First-principles data

* SrPtF6 (space group Fm-3m), +4.5% biaxial strain in the (001) plane: DFT-HSE06 (remark: doubtful) hole conductivity effective mass (directional harmonic mean) 7.657 m_e
* GeBi4Se7 (space group P-3m1, no. 164): TASK conduction-band effective mass 0.20 m_e
* Pt3Ag2Cu2 (space group C2/m, no. 12): EAM (force field) K0 171 GPa
* alpha-quartz GeO2 (space group P3121): DFT-r2SCAN stiffness matrix element C33 113.7 GPa, stiffness matrix element C44 32.20 GPa, polycrystalline Poisson's ratio ν (Hill average) 0.252, longitudinal sound speed in the polycrystalline material 4.299 km s⁻¹, speed of sound (shear waves, polycrystal) 2.476 km s⁻¹, Debye temperature derived from elastic moduli 342.8 K [observed: C33 = 118.8 GPa (single crystal, Brillouin scattering), C44 = 37 GPa (single crystal, Brillouin scattering), longitudinal speed of sound = 4.1 km/s (α-quartz, polycrystal), transverse speed of sound = 2.55 km/s (α-quartz, polycrystal); GeO2 (amorphous): Poisson's ratio = 0.21; GeO2 (tetragonal, P42/mnm): Debye temperature = 870 K]
* La2V2C3 (space group C2/m, no. 12), on the lattice of La2Cr2C3: DFT-PBEsol computed band gap 0.00 eV
* hexagonal close-packed Ru: sX-LDA electronic DOS in a window of about ±0.2 eV centered on the Fermi energy 0.659 states/eV per atom, average Fermi velocity 8.859 10⁵ m/s
* Sn3CdS4 (space group P-43m, no. 215): G0W0+BSE median optical transition energy 4.173 eV
* W3Se2Te4 (space group P3m1, no. 156), -0.8% uniaxial strain along [1-100]: rev-vdW-DF2 hole conductivity effective mass (directional harmonic mean) 0.677 m_e, strain energy 0.730 meV per atom, uniaxial stress (tension positive) -1.163 GPa